crystal; symmetry; theory; formation energy [eV per atom]; lab value
alpha-strontium disilicide; -; DFT-PBE; -0.37; SrSi2 (I41/amd): formation enthalpy -0.4177 eV/atom (298 K, Knudsen effusion mass spectrometry and weight loss)
Sn3SiGe2C6; Cm; PET-OMAD-S (machine-learned potential); 0.56; -